First-principles data

| crystal | space group | lab value | method | result |
|---|---|---|---|---|
| NaBrO3 | P2_13 | a = 6.711 Å (gamma-irradiated to 22.49 Mrad, X-ray symmetric focusing camera) | revPBE+D3 | lattice constant a 6.749 Å |
| rutile NiF2 | P42/mnm | a = 4.65, c = 3.083 Å (rutile) | BEEF-vdW | lattice constant a 4.766 Å; lattice constant c 3.132 Å |
| Tl2TeBr6 | P4/mnc | a = 7.468 Å (X-ray powder diffraction) | MS2 | lattice constant a 7.394 Å; lattice constant c 11.093 Å |
| hexagonal Ce3Al | - | a = 7.04, c = 5.451 Å (α, hexagonal) | optB86b-vdW | lattice constant a 6.678 Å; lattice constant c 5.170 Å |
| LiBaF3 | Pm-3m | a = 3.996 Å (inverse cubic perovskite, X-ray powder diffraction) | r2SCAN+D3 | lattice constant a 3.964 Å |
| gamma-Ag2WO4 | Fd-3m | a = 9.35 Å (powder) | r2SCANh | lattice constant a 9.346 Å |
| Cd4As2Br3 | Pa-3 | a = 12.625 Å (150 K, diffraction) | r2SCAN+rVV10 | lattice constant a 12.620 Å |
| K3Nb2AsSe11 | Cc | - | PBE0 | lattice constant a 15.114 Å; lattice constant b 13.373 Å; lattice constant c 10.074 Å; cell angle β 99.43 degrees |